First-principles data

formula, symmetry, theory, remark, atomic volume [Å³/atom], measured
Ag2BrCl, "I-42d, tetragonal", r²SCAN, -, 28.5, -
Al5In, "P4/mmm, tetragonal", GGA-PBEsol, -, 17.8, -
O8W2Zr, "P-3m1, trigonal", HSE06+D3, -, 16.8, O8W2Zr (P213): volume = 17.44 Å³/atom (diffraction)
Cd2SSe, "Pmmn, orthorhombic", GGA-PBEsol, -, 21.0, -
Cu2GeSe4Zn, "Fmm2, orthorhombic", r²SCAN, -, 21.8, Cu2GeSe4Zn (I-42m): volume = 21.73 Å³/atom (diffraction)
In2Ga2Se3Te, Pm, rev-vdW-DF2, -, 28.8, -
Au4RhY5, "P4/mmm, tetragonal", GGA-PBEsol, -, 21.8, -
SrPdInGa3, Cmcm, GGA-PBEsol, -, 20.4, -
In2TaTi5, "I4/mmm, tetragonal", r²SCAN, -, 18.2, -
FeO6Sr2Ta, "P2_1/c, monoclinic", r²SCAN, not the ground state, 12.5, volume = 12.57 Å³/atom (diffraction)
C3CrMoNW2, "P1, triclinic", GGA-PBEsol, -, 9.7, -
Al5GaMn2, "Pnnm, orthorhombic", MACE-MPA-0 (machine-learned potential), -, 16.1, -
AgAu2Mg4Rh, "R-3m, rhombohedral", GGA-PBEsol, -, 16.6, -
Ba2CaLaTe4, "P2/m, monoclinic", HSE12s, -, 37.8, -
Ba4Ge9Si2Sn, "Cm, monoclinic", GGA-PBEsol, -, 23.7, -
Cu3Ni3Rh, "Cm, monoclinic", PET-OMat-S (machine-learned potential), -, 11.8, -
S2Sc4Ta, "Cmcm, orthorhombic", GGA-PBEsol, -, 19.5, -
Au2In2Sn, "P2_1/m, monoclinic", PET-OMAD-S (machine-learned potential), -, 23.9, -
BiK4O12Ta3, "Im-3m, cubic", r²SCAN, -, 13.1, -
ZrTiAg, I4mm, r2SCAN+SOC, -, 19.1, -
Pd4Pt2TiZr, "P4/mmm, tetragonal", PET-OMAD-S (machine-learned potential), -, 15.1, -
Rb2CaBr4, C2/m, HSE, -, 36.8, -
LaO6ScSnSr, "R3, rhombohedral", GGA-PBEsol, -, 13.2, -
HgZn2S3, Cmc21, HSE, -, 21.8, -
Cs2FeH4, "I4/mmm, tetragonal", GGA-PBEsol, -, 23.1, -
Bi3In3S5Se3, "P1, triclinic", PET-OMAD-S (machine-learned potential), -, 27.7, -
N2WY, "Pnma, orthorhombic", MACE-MPA-0 (machine-learned potential), -, 12.2, -
F6PbPd, "R-3m, rhombohedral", r²SCAN, -, 13.3, -
Cu5Sc6Zn, "Cmmm, orthorhombic", PET-MAD-S 1.6 (machine-learned potential), -, 17.3, -
Ag12Au3In, "Fmm2, orthorhombic", MACE-MPA-0 (machine-learned potential), -, 18.2, -
Ag4Ga3InSr2, "P-4m2, tetragonal", r²SCAN, -, 22.7, -
Br6InTlZr, "R3, rhombohedral", rev-vdW-DF2, -, 32.2, -